Sr2GaSbO6 [P4/mmm]
functional: GGA-PBE
cell volume per atom: 12.9 Å³/atom

Sn2AsBr [Amm2], at 0.5 GPa
functional: r²SCAN+rVV10
cell volume per atom: 26.9 Å³/atom

ordered CdS0.5Se0.5 [P-4m2]
functional: RPBE
cell volume per atom: 28.8 Å³/atom

ordered Hf0.8Ti0.2N [R-3m]
functional: GGA-PBEsol
cell volume per atom: 11.0 Å³/atom

InNbC2 [P3m1], ordering with P3m1 symmetry, 25% of pairs unlike
functional: MACE-MPA-0 (machine-learned potential)
cell volume per atom: 15.4 Å³/atom

ordered WSi0.5Ge0.5O4 [Pm]
functional: SevenNet-l3i5+D3(BJ) (machine-learned potential)
remark: doubtful: it relaxed to a cell whose proportions differ from the given one's by over 8%
cell volume per atom: 10.4 Å³/atom

Hf2Nb3N5 [R-3m], at 5 GPa
functional: GGA-PBEsol
cell volume per atom: 10.7 Å³/atom

CuAu-ordered Ga0.5Al0.5N [P-4m2]
functional: AM05
cell volume per atom: 10.9 Å³/atom

baddeleyite-type TiO2 [P21/c], +1.6% biaxial strain in the (001) plane
functional: GGA-PBEsol
cell volume per atom: 9.8 Å³/atom
measured: unstrained TiO2 (P21/c): volume = 8.68 Å³/atom (diffraction)

ordered Hf0.25Zr0.25Ti0.5S2 [Cmm2], +1% isotropic strain within the (001) plane
functional: GGA-PBE
cell volume per atom: 21.8 Å³/atom

ordered HgTe0.75Se0.25 [P-43m]
functional: GGA-PBE
remark: doubtful
cell volume per atom: 35.3 Å³/atom

Mg2TiSiO6 [R3], +1% strain applied along the [0001] axis
functional: rigid-ion Morse (force field)
cell volume per atom: 10.0 Å³/atom

Bi6TeSe5 [P3m1], +1% isotropic strain within the (0001) plane
functional: PET-OMat-S+D3(BJ) (machine-learned potential)
cell volume per atom: 30.1 Å³/atom

Sb2Se3 [Pnma], -0.5% strain applied along the [001] axis
functional: CHGNet 0.3.0+D3(BJ) (machine-learned potential)
cell volume per atom: 24.5 Å³/atom
measured: unstrained Sb2Se3 (Pnma): volume = 27.09 Å³/atom (diffraction)

LaInSb [I41md], at 2 GPa
functional: SevenNet-l3i5 (machine-learned potential)
cell volume per atom: 30.1 Å³/atom

YC2 [P6/mmm]
functional: PW91
cell volume per atom: 11.0 Å³/atom
measured: YC2 (I4/mmm): volume = 13.95 Å³/atom (diffraction)